Calculated properties

[HSE06 hybrid DFT] Ra2SnO4 (I4/mmm, No. 139): calculated Eg = 3.9 eV
[r2SCAN meta-GGA] Gd3CNH2 (R3m, No. 160): calculated Eg = 0.0 eV
[r2SCAN+rVV10] LiGa2BrCl6 (Cc, No. 9): calculated Eg = 4.7 eV
[HSE06 hybrid DFT] Ba2AlH7 (C2/c, No. 15): calculated Eg = 4.0 eV
[HSE06 hybrid DFT] SrAlSnH (P3m1, No. 156): calculated Eg = 1.0 eV
[DFT (PBE)] NaCa3NbN4 (P-1), no spin: calculated Eg = 1.8 eV
[HSE06 hybrid DFT] LiTlO2 (R-3m, No. 166): calculated Eg = 2.0 eV
[r2SCAN+U] CaYV2O6 (P21, No. 4): calculated Eg = 0.6 eV
[DFT (PBE)] Cs2ZrF6 (Pn-3m, No. 224): calculated Eg = 6.2 eV
[r2SCAN+rVV10] Ac2ThSnSe3 (Cc): calculated Eg = 0.4 eV
[GW (G0W0 from r2SCAN)] Zn4TeS3 (I-42m), start: r²SCAN: calculated Eg = 3.1 eV
[DFT (PBE)] Ho2O3 (C2/m) (remark: 4f levels left out): calculated Eg = 4.1 eV; vs observed: Ho2O3 (Ia-3): band gap 5.3 eV
[r2SCAN meta-GGA] NiOs5P (P4/mmm, No. 123): calculated Eg = 0.0 eV
[HSE06 hybrid DFT] T-YNbO4: calculated Eg = 5.5 eV; vs observed: YNbO4 (monoclinic fergusonite, C2/c): band gap 4.56 eV (powder, 300 K, diffuse reflectance)
[r2SCANh] BiScO3 (Pnma, No. 62): calculated Eg = 4.1 eV
[r2SCAN+rVV10] TlCdCl3 (P4/mmm): calculated Eg = 3.1 eV
[HSE06 hybrid DFT] NaMoF4 (I41md, No. 109): calculated Eg = 4.3 eV
[r2SCAN meta-GGA] NaAgMnI4 (I-4, No. 82): calculated Eg = 3.1 eV
[HSE06 hybrid DFT] Na2Ca2(O2)3 (I213, No. 199): calculated Eg = 5.2 eV
[r2SCAN+rVV10] HgCl (P-1, No. 2): calculated Eg = 2.8 eV; vs observed: HgCl (I4/mmm): band gap 3.5 eV
[HSE06 hybrid DFT] CaCdO2 (I41/amd): calculated Eg = 2.5 eV; vs observed: Cd0.5Ca0.5O (alloy, Fm-3m): optical gap 2.83 eV
[r2SCAN meta-GGA] Na3Nb3O6(BO3)2 (Pc, No. 7): calculated Eg = 3.2 eV
[HSEsol] K2Li2TiS4 (Ibam): calculated Eg = 3.4 eV
[r2SCAN+rVV10] PdSe6Br2 (P-1): calculated Eg = 0.9 eV
[r2SCAN meta-GGA] VRe3C (P63/mmc, No. 194): calculated Eg = 0.0 eV
[HSE06 hybrid DFT] Hg4AsCl4 (C2/m, No. 12): calculated Eg = 2.3 eV
[HSE06 hybrid DFT] HgSiO2 (Fd-3m): calculated Eg = 1.6 eV
[r2SCAN+rVV10] RbAuZnSb2 (P42/mmc, No. 131): calculated Eg = 0.0 eV
[r2SCAN meta-GGA] Na2Ca2ThO5 (C2/m): calculated Eg = 4.7 eV
[r2SCAN meta-GGA] ZrCo2NiB2 (Cmmm, No. 65): calculated Eg = 0.0 eV
[HSEsol] AgI (P3m1, No. 156): calculated Eg = 1.4 eV; vs observed: AgI (cubic): band gap 2.8 eV
[HSE06 hybrid DFT] Cu3VS4 (I-42m): calculated Eg = 0.7 eV; vs observed: Cu3VS4 (P-43m): band gap 1.3 eV (infrared absorption edge)